Computed values

Experiment gives USbSe (P4/nmm) a saturation moment per atom of 0.56 μB (5 K, spontaneous moment from easy-axis magnetisation). Within GGA-PBEsol, USbSe [P4/nmm, #129] is found to have a magnetic moment of 0.86 μB/atom.
Within GGA-PBEsol, strontium zinc oxide (SrZnO2) [R-3m, #166] is found to have a static dielectric constant of 6.9.
Within SOGGA, PdNSe2F6 [Cmmm, #65] is found to have a density of states within about 0.2 eV of the Fermi level of 0.172 states/eV per atom.
Within GGA-PBEsol, CoIn2TiO6 [R3] (+1.5% biaxial strain in the (0001) plane) (remark: doubtful: the gap is so narrow that the bands may be inverted) is found to have an electron effective mass of 1.49 m_e.
Experimentally, TeO2 (alpha-TeO2 (paratellurite), P41212) has a smallest direct gap of 3.79 eV (powder, diffuse reflectance spectroscopy). γ-TeO2 [P212121] was studied in TM, where its calculated smallest direct gap equals 3.425 eV.
PbZnSSe [R3m] was studied in HSE, where its formation energy equals -0.59 eV/atom.
Within GGA-PBEsol, VZnHgGa [I4/mmm, #139] is found to have a density of states within about 0.4 eV of the Fermi level of 0.600 states/eV per atom, a shear modulus (Hill average) of 56.30 GPa, a Young's modulus (Hill average) of 147.2 GPa, a highest zone-centre vibration of the computed cell of 237.2 cm⁻¹, an energy relative to the Pmmm order of 3.932 meV/atom and a Poisson's ratio (Hill average) of 0.307.
Ca3LaRh4Sn8 [Cm, #8] (pressure: 1 GPa) was studied in HSE, where its density of states within about 0.4 eV of the Fermi level equals 0.298 states/eV per atom.
In5AlP5Sb [P3m1, #156] was studied in PET-OMat-S (machine-learned potential), where its formation energy equals -0.22 eV/atom.
PbMoF6 [P312, #149] (ε_[0001] = +1.5%, uniaxial) was studied in r²SCAN, where its magnetic moment equals 0.25 μB/atom.
Within r²SCAN, Ta5V2 [I4/mmm] is found to have a volume of 16.8 Å³/atom.
Zr3Nb3N4O6 [Amm2] was studied in GGA-PBEsol (remark: doubtful: the average over energy may be far from the value at the Fermi level itself, and can even change the other way), where its density of states within about 0.4 eV of the Fermi level equals 0.363 states/eV per atom.